Simulation summary

[GLLB-SC] PbBrI in R3m: calculated minimum direct energy gap = 4.113 eV
[WC] ScTaO4 in P-4m2: calculated minimum direct energy gap = 2.924 eV
[GW (G₀W₀@PBEsol)] β-NaS in P63/mmc, +3% biaxial strain in the (11-20) plane, other dimensions held: calculated minimum direct energy gap = 2.750 eV
[HSE03] lanthanum scandium aluminum oxide La2ScAlO6 in P4/mmm: calculated minimum direct energy gap = 4.117 eV
[HSE06@PBE] calcium bismuth niobium oxide Ca2BiNbO6 in I4/m, on the lattice of Sr2BiNbO6: calculated minimum direct energy gap = 3.505 eV
[DFT-PBE] SnSi4Ge5 in Cm, +3% uniaxial strain along [001] (remark: doubtful: the gap is so narrow that the bands may be crossed or inverted): calculated minimum direct energy gap = 0.253 eV
[DFT-PBE] WSSe in R3m: calculated minimum direct energy gap = 1.812 eV; vs expt.: WSSe (alloy, P63/mmc): optical gap 1.77 eV (1 layer, micro-photoluminescence peak)
[HSE06@PBE] Sr3CdNb2O9 in P-3m1: calculated minimum direct energy gap = 4.945 eV
[GW (G₀W₀@PBE)] HfSiO4 in F-43m: calculated minimum direct energy gap = 7.095 eV
[DFT-PBEsol] Sb2S3, sheet: calculated minimum direct energy gap = 1.261 eV
[HSE06@PBE] magnesium cadmium mercury selenide MgCdHgSe3 in P3m1: calculated minimum direct energy gap = 1.091 eV
[PBE0@PBE] lithium tantalum niobium oxide Li2TaNbO6 in R3: calculated minimum direct energy gap = 6.166 eV
[DFT-PBE] lanthanum lutetium oxide LaLuO3 in Pnma, +3% uniaxial strain along [010], other dimensions held: calculated minimum direct energy gap = 4.529 eV; vs expt.: LaLuO3 (Pnma): optical gap 5.6 eV (at an unstated temperature, on a single crystal)
[GLLB-SC] Al3SbAs2 in P3m1: calculated minimum direct energy gap = 1.444 eV
[DFT-PBEsol] aluminum nitride AlN in P6_3/mmc, started as NiAs type: calculated minimum direct energy gap = 5.060 eV; vs expt.: AlN (F-43m): smallest direct gap 5.93 eV (film, spectroscopic ellipsometry)
[PBE0@PBE] GeBiSb3Te7 in P3m1 (remark: doubtful: the step to a band edge, which was taken from another method's bands, may not hold here): calculated minimum direct energy gap = 1.155 eV
[PBE+SOC] zinc-blende GeC in F-43m, +2% biaxial strain in the (001) plane: calculated minimum direct energy gap = 3.029 eV
[DFT-PBE] Ag4SiCO6 in C2: calculated minimum direct energy gap = 0.869 eV
[HSE06@PBE] BaCaHf2O6 in P4/mmm, on the lattice of BaSrHf2O6: calculated minimum direct energy gap = 5.746 eV
[HSEsol] yttrium tantalum oxide YTaO4 in P-4m2: calculated minimum direct energy gap = 4.220 eV; vs expt.: YTaO4 (C2/c): band gap 5.0 eV (transmittance)
[LDA (VWN)] 2H-WTe2 in P63/mmc: calculated minimum direct energy gap = 0.997 eV
[DFT-PBEsol] BaSrZr2O6 in Amm2: calculated minimum direct energy gap = 3.487 eV
[HSE06@PBE] Pb4NF4Cl in Cm: calculated minimum direct energy gap = 2.916 eV
[DFT-PBE] Ca3PCl3 in Pm-3m: calculated minimum direct energy gap = 2.105 eV
[DFT-PBEsol] cubic CsSnBr3 in Pm-3m: calculated minimum direct energy gap = 0.247 eV
[DFT-HSE06] SnGeO4 in P-42_1m, +3.38% shear strain between [100] and [001]: calculated minimum direct energy gap = 2.848 eV
[HSE06@PBE] barium yttrium niobium oxide Ba2YNbO6 in Fm-3m, +1% biaxial strain in the (111) plane, other dimensions held: calculated minimum direct energy gap = 4.738 eV; vs expt.: unstrained Ba2YNbO6 (Fm-3m): band gap 3.8 eV (powder, diffuse reflectance)
[HSE06@PBE] sodium mercury oxide Na2HgO2 in I4/mmm, +2.4% biaxial strain in the (001) plane, other dimensions held: calculated minimum direct energy gap = 3.340 eV
[DFT (LDA)] hexagonal BN, +1.5% biaxial strain in the (0001) plane: calculated minimum direct energy gap = 3.332 eV; vs expt.: BN (hexagonal (h-BN), P63/mmc): smallest direct gap 6.45 eV (film, doped, 300 K, photocurrent excitation spectroscopy)
[PW91] scandium gallium nitride ScGaN2 in Pmmn: calculated minimum direct energy gap = 1.516 eV
[DFT (LDA)] potassium sodium chloride KNa2Cl3 in Immm, +3% uniaxial strain along [100]: calculated minimum direct energy gap = 4.809 eV
[GW (G₀W₀@PBE)] 2H-Si, +2.4% uniaxial strain along [1-100], other dimensions held: calculated minimum direct energy gap = 1.327 eV; vs expt.: unstrained Si (phase not stated): smallest direct gap 3.4 eV (4.2 K, at the Γ point)